crystal	space group	system	method	remark	result	measured
HfO2	P42/nmc, No. 137	+2% biaxial strain in the (001) plane	HSE06@PBE	-	computed minimum direct band gap 6.242 eV	unstrained HfO2 (phase not stated): smallest direct gap = 5.9 eV
AgLaO6V2	P4/mmm, No. 123	at 8 GPa	DFT-PBEsol	-	total magnetic moment per atom 0.10 μB per atom	-
Al2Fe2O7Sr	C2/c, No. 15	-	DFT-r2SCAN	-	total magnetic moment per atom 0.00 μB per atom	-
AlFeLa2O6	R-3, No. 148	-0.8% biaxial strain in the (0001) plane	DFT-PBE	-	largest on-site spin moment 3.971 μ_B	-
Ge4WZr	P2, No. 3	+1% biaxial strain in the (001) plane	DFT-PBE	-	V/N 17.0 Å3/atom	-
ordered Sn0.125Ge0.125Si0.75O2	C2, No. 5	+1% biaxial strain in the (010) plane	HSE06@PBE	-	computed minimum direct band gap 5.846 eV	-
CuO4Pb2Zn	P4/mmm, No. 123	-	DFT-r2SCAN	-	density of states N(E) averaged over approximately E_F ± 0.2 eV 0.103 states/eV per atom	-
AgLiSe	F-43m, No. 216	-	PBE+D3(BJ)	-	V/N 19.3 Å3/atom	-
WMoSi4	C2/m	-	rev-vdW-DF2	doubtful: the average over energy may be far from the value at the Fermi level itself, and can even change the other way	density of states N(E) averaged over approximately E_F ± 0.2 eV 0.085 states/eV per atom	-
ordered CdSe0.5Te0.5	P3m1, No. 156	-	bond-order (force field)	-	V/N 30.7 Å3/atom	-
Al2Co2O5	P63/mmc, No. 194	-	DFT-r2SCAN	-	total magnetic moment per atom 0.00 μB per atom	-
In2SeS	R3m	-	SevenNet-l3i5+D3(BJ) (machine-learned potential)	-	modulus of rigidity (Hill average) 13.04 GPa; isotropic Young's modulus in the Voigt–Reuss–Hill (VRH) scheme 34.64 GPa; elastic stiffness c11 68.84 GPa; elastic stiffness c12 35.53 GPa; elastic stiffness c13 15.81 GPa; elastic stiffness c33 45.09 GPa	-
BiNbO4	Cmmm, No. 65	-	DFT-r2SCAN	-	V/N 14.1 Å3/atom	BiNbO4 (P-1): volume = 13.55 Å³/atom (diffraction)
SSeTi	-	two-dimensional crystal	DFT-PBEsol	-	density of states N(E) averaged over approximately E_F ± 0.2 eV 0.209 states/eV per atom	-
S3SeTiW	P3m1, No. 156	at 6 GPa	GFN1-xTB (tight binding)	-	V/N 15.7 Å3/atom	-
As2K2Ni	Cmcm, No. 63	+1.2% biaxial strain in the (100) plane	DFT (LDA)	-	distance from potassium to the furthest atom in its first coordination sphere 3.982 Å; strain perpendicular to the (100) plane -0.742 %	-
C2SiTa	P63mc, No. 186	-	SevenNet-0 (machine-learned potential)	-	lowest optical-branch frequency at the BZ center (negative for an imaginary mode) 55.78 cm⁻¹	-
ordered Cd0.5Zn0.5Sn0.5Ge0.5O3	R3, No. 146	-	DFT-PBEsol	-	V/N 11.4 Å3/atom	-
HfS8VZr2	C2/m, No. 12	-	DFT-PBE	-	V/N 22.3 Å3/atom	-
thortveitite-type In2Ge2O7	C2/m	-1.5% biaxial strain in the (001) plane	DFT-PBEsol	-	computed minimum direct band gap 2.110 eV	unstrained In2Ge2O7 (C2/m): band gap = 4.43 eV
O6Pb2SnZr	R3m, No. 160	-1.6% biaxial strain in the (0001) plane	MACE-MPA-0 (machine-learned potential)	-	E_strained − E_unstrained 6.050 meV atom⁻¹; average in-plane stress (tensile positive) -4.154 GPa	-
BrClInTl	P4mm, No. 99	-1% uniaxial strain along [001]	DFT (LDA)	-	computed electronic band gap 0.98 eV	-
CuFeH4	Cmmm	-	DFT-PBE	-	V/N 7.2 Å3/atom	-
Al2GaN3	Cm, No. 8	Cm order with 44% unlike pairs	HSE06@PBE	-	computed minimum direct band gap 4.681 eV	Al2GaN3 (alloy, P63mc): band gap = 4.87 eV (film, optical transmittance and reflectance)